{"formula": "MgSnSi2O7", "sg": "C2", "case": "+3.38% shear strain between [001] and [010]", "xc": "HSE06@PBE", "calculated E_g^dir [eV]": 5.077}
{"formula": "BiAlO3", "sg": "R3m", "case": "at 5 GPa", "xc": "GLLB-SC", "reciprocal of the direction-averaged inverse hole effective mass [mₑ]": 0.922}
{"formula": "Ge3S2Se", "sg": "P-3m1", "xc": "r²SCAN", "remark": "without LO-TO splitting", "highest Γ-point phonon frequency [1/cm]": 254}
{"formula": "ScYN2", "sg": "P4/mmm", "xc": "PET-MAD-S 1.6 (machine-learned potential)", "average volume per atom [Å3/atom]": 13.1}
{"formula": "Ga2Sc2YN5", "sg": "Immm", "xc": "PBEsol", "effective mass of electrons [mₑ]": 0.35}
{"formula": "BaFCl", "sg": "P4/nmm", "case": "under biaxial strain of +2.25% in the (001) plane", "xc": "HSE06@PBE", "calculated VBM–CBM gap [eV]": 6.93}
{"formula": "SnPbSi2Ge4", "sg": "I-4", "case": "+2% biaxial strain in the (001) plane", "xc": "PBE", "calculated VBM–CBM gap [eV]": 0.00}
{"formula": "zirconium orthogermanate", "sg": "R-3m", "xc": "PBEsol", "remark": "doubtful", "reciprocal of the direction-averaged inverse hole effective mass [mₑ]": 2.470}
{"formula": "ZrSeTe", "case": "sheet", "xc": "PBE", "DOS near E_F (about ±0.2 eV) [states/eV per atom]": 0.262}
{"formula": "Ba2SrTi3O9", "sg": "P4/mmm", "case": "+0.5% uniaxial strain along [001]", "xc": "rigid-ion Morse (force field)", "average volume per atom [Å3/atom]": 12.6}
{"formula": "L12 NiFe3", "xc": "PBE", "average volume per atom [Å3/atom]": 11.6}
{"formula": "GeSiO4", "sg": "C2", "case": "under uniaxial strain of +1.5% in the [100] direction", "xc": "PBE", "average volume per atom [Å3/atom]": 16.0}
{"formula": "NbNF", "sg": "Cmmm", "xc": "PBE", "DOS near E_F (about ±0.2 eV) [states/eV per atom]": 0.512}
{"formula": "Ga7P4As3", "sg": "R3", "xc": "revPBE", "calculated VBM–CBM gap [eV]": 1.37}
{"formula": "TiHf3N4", "sg": "Cmmm", "case": "under biaxial strain of +1% in the (100) plane", "xc": "MACE-MPA-0 (machine-learned potential)", "average volume per atom [Å3/atom]": 11.4}
{"formula": "Al3GaP2As2", "sg": "Fmm2", "xc": "PBE", "formation energy per atom [eV atom⁻¹]": -0.51}
{"formula": "InScZnO4", "sg": "R3m", "xc": "RPBE", "effective mass of electrons [mₑ]": 0.29}
{"formula": "InAlGa2Y2N6", "sg": "P1", "xc": "SCAN", "reciprocal of the direction-averaged inverse hole effective mass [mₑ]": 1.496}
{"formula": "W2Ge3C5", "sg": "I-4m2", "xc": "SCAN", "DOS near E_F (about ±0.2 eV) [states/eV per atom]": 0.333}
{"formula": "BiIn2Ni6Sb", "sg": "Pmm2", "xc": "PET-OMat-S (machine-learned potential)", "remark": "without LO-TO splitting", "highest Γ-point phonon frequency [1/cm]": 282}
{"formula": "osbornite (titanium(III) nitride)", "case": "+1.5% biaxial (110) strain at constant perpendicular cell length", "xc": "PBE", "lowest Γ-point phonon frequency excluding acoustic modes (imaginary reported as negative) [1/cm]": 459.6}
{"formula": "GaInN2", "sg": "P3m1", "xc": "r2SCANh", "calculated VBM–CBM gap [eV]": 1.33, "experimental value": "In0.5Ga0.5N (alloy, wurtzite, P63mc): band gap 1.75 eV (film, 295 K, optical absorption)"}
{"formula": "cubic tantalum(IV) carbide", "xc": "PBE", "remark": "without LO-TO splitting", "highest Γ-point phonon frequency [1/cm]": 542}
{"formula": "CdSnN2", "sg": "R3m", "xc": "MACE-MPA-0 (machine-learned potential)", "lowest Γ-point phonon frequency excluding acoustic modes (imaginary reported as negative) [1/cm]": 67.87}
{"formula": "baria", "sg": "P4/nmm", "xc": "HSE06@PBE", "calculated E_g^dir [eV]": 5.126, "experimental value": "BaO (NaCl type, Fm-3m): smallest direct gap 3.98 eV (single crystal, 2 K, direct gap at X point)"}
{"formula": "NaCl-type aluminium arsenide", "xc": "PBEsol", "cell parameter a [Å]": 5.251, "mass density [g/cm³]": 4.675, "mean nearest-neighbour distance [Å]": 2.626, "shortest As nearest-neighbour distance [Å]": 2.626, "longest center-to-vertex distance in the As coordination polyhedron [Å]": 2.626, "experimental value": "AlAs (cubic, F-43m): density 3.76 g/cm³ (300 K)"}
{"formula": "FeNi", "sg": "R-3m", "case": "under uniaxial strain of -2% in the [11-20] direction", "xc": "MACE-MPA-0 (machine-learned potential)", "strain energy [meV atom⁻¹]": 2.670, "tension-positive uniaxial stress [GPa]": -3.892}
{"formula": "In3GaP4", "sg": "R3m", "case": "+2% uniaxial strain along [0001]", "xc": "RPBE", "strain energy [meV atom⁻¹]": 3.355, "tension-positive uniaxial stress [GPa]": 2.067}
{"formula": "SnVS4", "sg": "Cmmm", "xc": "PBE", "DOS near E_F (about ±0.2 eV) [states/eV per atom]": 0.366, "spin polarisation of the electronic states near the Fermi level [%]": 68.09, "largest atomic spin magnetic moment [Bohr magnetons]": 1.106}
{"formula": "B2 MoW", "xc": "PBE", "average volume per atom [Å3/atom]": 16.0}
{"formula": "SnHf3S8", "sg": "P-3m1", "xc": "rev-vdW-DF2", "remark": "doubtful: it includes the strain energy of another functional's geometry", "formation energy per atom [eV atom⁻¹]": -1.47}
{"formula": "Zn2SnSiO6", "sg": "R3", "case": "+3% biaxial strain in the (11-20) plane, other dimensions held", "xc": "LDA", "effective mass of electrons [mₑ]": 0.23}